[PBEsol] TaIr intermetallic (Cmcm): formation energy = -0.56 eV atom⁻¹
[BEEF-vdW] titanium vanadium carbide TiV2C2 (R-3m): formation energy = -0.65 eV atom⁻¹
[PBEsol] sodium zinc tin telluride Na2ZnSnTe4 (I-4) (remark: doubtful: it relaxed to a cell whose proportions differ from the given one's by over 8%): formation energy = -0.47 eV atom⁻¹
[RPA@PBEsol] Ir2Ni (P-3m1) (remark: doubtful: it includes the strain energy of another functional's geometry): formation energy = 0.03 eV atom⁻¹
[PET-OMat-S (machine-learned potential)] CoPt (Amm2): formation energy = -0.06 eV atom⁻¹; vs expt.: CoPt (P4/mmm): formation enthalpy = -25 kJ/mol (thermochemical compilation)
[N12] Hg5PbS3Se3 (P3m1): formation energy = -0.13 eV atom⁻¹
[MACE-MPA-0 (machine-learned potential)] VFeCoNi intermetallic (Pmmm): formation energy = -0.18 eV atom⁻¹
[HSE06] Zr3TaC2 (C2/m) (remark: doubtful: it includes the strain energy of another functional's geometry): formation energy = -0.71 eV atom⁻¹
[r2SCAN+rVV10] molybdenum telluride MoTe2 (P63mc): formation energy = -0.12 eV atom⁻¹; vs expt.: MoTe2 (P21/m): formation enthalpy = -84 kJ/mol (powder, 298.15 K, quoted from O'Hare and Hope)
[r2SCAN] CuHgAlSe3 (Cm): formation energy = -0.57 eV atom⁻¹
[rVV10] MgCrCo2B4 (Pmmm): formation energy = -0.25 eV atom⁻¹
[SCAN+rVV10] Ti4AuIn3 intermetallic (P4/mmm) (remark: doubtful: it includes the strain energy of another functional's geometry): formation energy = -0.40 eV atom⁻¹
[PET-MAD-S 1.6 (machine-learned potential)] Sc5Al intermetallic (P-62m): formation energy = -0.11 eV atom⁻¹
[r2SCAN] potassium manganese oxide KMn3O6 (C2/m): formation energy = -2.08 eV atom⁻¹
[SevenNet-0 (machine-learned potential)] Mg5PrY2 intermetallic (I4/mmm): formation energy = -0.09 eV atom⁻¹
[PBEsol] AgBC4As4 (P-43m): formation energy = 1.38 eV atom⁻¹
[r2SCAN] double perovskite Sr2TiMoO6 (Fm-3m): formation energy = -3.03 eV atom⁻¹
[LDA] MnNi2Ga intermetallic (P4/mmm): formation energy = -0.20 eV atom⁻¹; vs expt.: MnNi2Ga (Fm-3m): formation enthalpy = -119.2 kJ/mol, or -0.3089 eV/atom (298 K, direct reaction calorimetry)
[PBEsol] SrCa3Co2Ag2N2 (Fmmm): formation energy = -0.51 eV atom⁻¹
[r2SCAN] barium zinc lead silicide Ba3Zn2Pb2Si2 (Cm): formation energy = -0.48 eV atom⁻¹
[TPSS] TiMoNiRu5 intermetallic (Pmm2) (remark: doubtful: it includes the strain energy of another functional's geometry): formation energy = -0.10 eV atom⁻¹
[PBEsol] Zr3Ga3Al2 intermetallic (Pmmm): formation energy = -0.55 eV atom⁻¹
[PET-OMAD-S+D3(BJ) (machine-learned potential)] In3GaTeSe3 (Pm), Pm atomic arrangement with 39% mixed pairs: formation energy = -0.36 eV atom⁻¹
[SCAN] titanium vanadium germanide TiVGe (I4/mmm) (remark: doubtful: it includes the strain energy of another functional's geometry): formation energy = -0.66 eV atom⁻¹
[r2SCAN] Cs2NaNF6 (Fm-3m): formation energy = -1.67 eV atom⁻¹
[HSE06] FeIr6Cu intermetallic (P4/mmm) (remark: doubtful): formation energy = 0.05 eV atom⁻¹
[PBEsol] calcium selenide CaSe2 (C2/c): formation energy = -1.28 eV atom⁻¹
[RPA@PBEsol] ruthenium cobalt silicide RuCo4Si5 (Cmmm) (remark: doubtful: it includes the strain energy of another functional's geometry): formation energy = -0.27 eV atom⁻¹
[PBEsol] gadolinium ruthenium germanide GdRuGe2 (P21/m): formation energy = -0.66 eV atom⁻¹
[PBEsol] magnesium copper tin telluride MgCu2SnTe4 (Amm2): formation energy = -0.24 eV atom⁻¹
[r2SCAN] RuVCoGa intermetallic (F-43m): formation energy = -0.38 eV atom⁻¹
[PET-OMat-S (machine-learned potential)] cadmium tin nitride CdSnN2 (I41/amd): formation energy = 0.37 eV atom⁻¹